First-principles data

Pt3RhSr2Si4 (P-4m2, tetragonal); PET-OMat-S (machine-learned potential); volume per atom 18.4 Å³/atom
SrCu2O2 (I41/amd); HSE06; volume per atom 14.9 Å³/atom
SrPbF6 (R-3); r2SCAN+D3(BJ); volume per atom 13.3 Å³/atom [expt.: SrPbF6 (P42/mmc): volume = 15.20 Å³/atom (diffraction)]
InHg2CuS4 (Cm, monoclinic), (100)-plane biaxial strain: -3.6%; N12; volume per atom 22.1 Å³/atom
ZrMg2GeO6 (R3, rhombohedral); rigid-ion Morse (force field); volume per atom 10.6 Å³/atom
Rb3SbTe4 (I-43m); BEEF-vdW; volume per atom 45.7 Å³/atom
Pt3NiZr4Ge4 (Pm, monoclinic), uniaxially strained by +1.5% along [010]; r²SCAN; volume per atom 16.8 Å³/atom
BiGa2Sr2 (Cmmm, orthorhombic), (001)-plane biaxial strain: +1%; r²SCAN; volume per atom 29.8 Å³/atom
Bi4Se4TeS (C2/m); r2SCAN+rVV10; volume per atom 29.6 Å³/atom
Sc3As2Bi (P63/mmc, hexagonal); MACE-MPA-0 (machine-learned potential); volume per atom 22.6 Å³/atom
hexagonal close-packed niobium; HSE06; volume per atom 18.3 Å³/atom [expt.: Nb (Im-3m): volume = 17.98 Å³/atom (diffraction)]
Ir2Ta (Cmcm, orthorhombic); PBEsol; volume per atom 15.1 Å³/atom
AlIn2P2Sb (P-3m1, trigonal); r²SCAN; volume per atom 21.5 Å³/atom
CO2 (P42/mnm), at 1 GPa; HSE06+D3; volume per atom 13.7 Å³/atom [expt.: CO2 (Pa-3) at ambient pressure: volume = 14.82 Å³/atom (150 K, diffraction)]
Co3Ru6Mo (P3m1, trigonal), (10-10)-plane biaxial strain: +3%; r²SCAN; volume per atom 13.5 Å³/atom
MnSe (manganese selenide) (P63/mmc, hexagonal); PBEsol (remark: not the ground state); volume per atom 17.3 Å³/atom [expt.: MnSe (P63mc): volume = 24.70 Å³/atom (diffraction)]
Al4FeSc2Si2 (I4/mmm, tetragonal); PBEsol; volume per atom 16.3 Å³/atom
Au3KRb2Sb2 (R-3m, rhombohedral); MACE-MPA-0 (machine-learned potential); volume per atom 34.3 Å³/atom
W2Mo2S7Te (P3m1, trigonal), uniaxially strained by +0.8% along [11-20]; r2SCAN+D3(BJ); volume per atom 18.8 Å³/atom
SiH8 (I-4m2, tetragonal); r2SCAN+D3(BJ); volume per atom 11.1 Å³/atom
cubic inverse perovskite Ca3SiO; r²SCAN; volume per atom 20.9 Å³/atom [expt.: Ca3SiO (Pnma): volume = 20.98 Å³/atom (diffraction)]
SnHgCu2Se2Te2 (P1, triclinic); PET-OMAD-S (machine-learned potential); volume per atom 26.7 Å³/atom
In2Ga3Al3Sb8 (P3m1); HSE06; volume per atom 30.5 Å³/atom
Sr2Ba2NaB3N6 (Fmmm, orthorhombic); HSE06; volume per atom 16.3 Å³/atom